WNi2 (space group Cmcm); r2SCAN; V/N 12.1 A^3/atom
Rb3YCl6 (space group R-3); PBEsol; V/N 34.6 A^3/atom
Ta4TiN5 (space group P-6m2); r2SCAN; V/N 10.6 A^3/atom
TaPd2Al (space group P4/mmm); HISS+SOC; V/N 15.0 A^3/atom
Bi2GeTe4 (space group C2/m); PBEsol; V/N 32.8 A^3/atom [expt.: Bi2GeTe4 (R-3m): volume = 29.61 Å³/atom (diffraction)]
NaSbOCl4 (space group C2/m); SevenNet-0+D3(BJ) (machine-learned potential); V/N 23.9 A^3/atom
Na2PdSe2 (space group Cmc21); r2SCAN; V/N 22.5 A^3/atom
zinc-blende GaAs (space group F-43m), under biaxial strain of +1% in the (110) plane; PBEsol+D3; V/N 23.0 A^3/atom [expt.: unstrained GaAs (F-43m): volume = 22.59 Å³/atom (diffraction)]
hcp Rh (space group P63/mmc), at 8 GPa; GFN1-xTB (tight binding); V/N 13.9 A^3/atom [expt.: Rh (Fm-3m) at ambient pressure: volume = 13.75 Å³/atom (diffraction)]
VFe4AlSi2 (space group R-3m), under biaxial strain of -1.5% in the (10-10) plane; r2SCAN; V/N 10.4 A^3/atom
Sn3C5 (space group P-43m); PBEsol; V/N 12.8 A^3/atom
P2Se (space group P2_1/m), under biaxial strain of -0.75% in the (001) plane; HSE06+D3(BJ); V/N 19.3 A^3/atom